Calculated properties

Compound & Symmetry & System & expt. & Functional & Remark & Result \\
\hline
Si & - & - & smallest direct gap = 3.4 eV (300 K) & AM05 & - & theoretical lowest direct band-gap energy E_dir 2.478 eV \\
WC-type VN & P-6m2 & - & - & DFT-LDA & - & mean magnitude of the group velocity on the Fermi surface 2.493 10⁵ m/s \\
K2WF4Cl2 & P4/mmm & - & - & GGA-PBE & - & a-axis lattice constant 4.226 angstrom; length of lattice vector c 11.08 angstrom; mass per unit volume 3.431 g/cm3; average nearest-neighbor distance 2.447 angstrom \\
CuPt-ordered In0.5Ga0.5P & R3m & - & - & GGA-PBEsol & - & Hill-averaged shear modulus G_H 39.92 GPa; E_VRH 101.4 GPa; C11 131.1 GPa; C12 45.21 GPa; C13 39.83 GPa \\
Hf2Ti3MoN6 & Cm & - & - & GGA-PBE & doubtful: it includes the strain energy of another functional's geometry & E_form -1.70 eV/atom \\
trigonal LaYSc2O6 & P-3m1 & - & - & MACE-MPA-0 (machine-learned potential) & - & average volume per atom 14.5 Å³/atom \\
ZrCl & R-3m & - & a = 3.41, c = 26.66 Å (diffraction) & PBE+D3(BJ) & - & a-axis lattice constant 3.403 angstrom; length of lattice vector c 26.54 angstrom; mass per unit volume 4.743 g/cm3; average nearest-neighbor distance 2.624 angstrom; shortest distance between zirconium and a neighbouring atom 2.624 angstrom \\
tetragonal MnPt5Ni6 & P4/mmm & -2% biaxial strain in the (001) plane & - & r²SCAN & - & (001) out-of-plane strain 2.953 % \\
PtPdGeSi & Pm & +0.8% uniaxial strain along [100] & - & r²SCAN & - & a-axis lattice constant 5.718 angstrom; b-axis length 3.585 angstrom; length of lattice vector c 6.123 angstrom; mass per unit volume 10.64 g/cm3; average nearest-neighbor distance 2.449 angstrom; minimum first-shell distance around Ge 2.497 angstrom \\
orthorhombic SnS & Pnma & -1.6% biaxial strain in the (010) plane & unstrained SnS (orthorhombic, Pnma): band gap = 1.09 eV (300 K, direct) & GGA-PBEsol & - & theoretical band gap 0.60 eV \\
Pb3ICl5 & - & sheet & - & HSE06@PBE & doubtful & VBM depth below vacuum 7.51 eV \\
monoclinic In3BN4 & Cm & - & - & GW (G0W0 from PBE) & - & theoretical band gap 0.55 eV \\
tetragonal MnFePtNi9 & P4mm & - & - & revPBE & - & magnetization M 1.01 Bohr magnetons per atom \\
monoclinic In4N3Cl3 & Cm & +1% biaxial strain in the (001) plane & - & GGA-PBE & doubtful: the gap is so narrow that the bands may be crossed or inverted & theoretical lowest direct band-gap energy E_dir 0.544 eV \\
trigonal ordered W0.5Mo0.5Se0.5Te1.5 & P3m1 & -1.5% biaxial strain in the (0001) plane & - & rev-vdW-DF2 & - & theoretical lowest direct band-gap energy E_dir 0.850 eV \\
MnSeO4 & Cmcm & spins ferromagnetic & MnSeO4 (Pnma): volume = 13.39 Å³/atom (diffraction) & GGA-PBEsol & - & average volume per atom 13.0 Å³/atom \\
monoclinic ordered In0.25Ga0.5Al0.25P & Pm & +1% biaxial strain in the (010) plane & - & GGA-PBE & - & average volume per atom 22.5 Å³/atom \\
WC-type NbN & - & - & - & GGA-PBEsol & without LO-TO splitting & top zone-centre optical mode 548 1/cm \\
orthorhombic W2MoO9 & Cmmm & - & - & PW91 & without LO-TO splitting & top zone-centre optical mode 989 1/cm \\
orthorhombic TiPtSi2 & Pmmm & - & - & GGA-PBEsol & - & polycrystalline transverse sound velocity 2.204 km s⁻¹; Debye temperature Θ_D from the average sound velocity 308.1 K \\
hexagonal MoP & P-6m2 & +1.6% uniaxial strain along [0001], other dimensions held & - & GGA-PBEsol & - & average DOS within approximately ±0.2 eV of the Fermi level 0.383 states/eV per atom; mean magnitude of the group velocity on the Fermi surface 6.321 10⁵ m/s; strain energy E_s 5.529 meV atom⁻¹; applied uniaxial stress (σ > 0 for tension) 7.969 GPa \\
tetragonal Ca2TiSiO6 & P4/mmm & P4/mmm order with 67% unlike pairs & - & GGA-PBE & - & relative energy vs. Fm-3m ordering 28.41 meV atom⁻¹ \\
Ba2ScTaO6 & P4/mmm & - & - & GGA-PBEsol & - & Hill-averaged shear modulus G_H 100.5 GPa; E_VRH 249.3 GPa; C11 334.8 GPa; C12 88.70 GPa; C13 81.19 GPa \\
Bi2SeTe2 & - & sheet & - & HSEsol & - & theoretical band gap 1.40 eV \\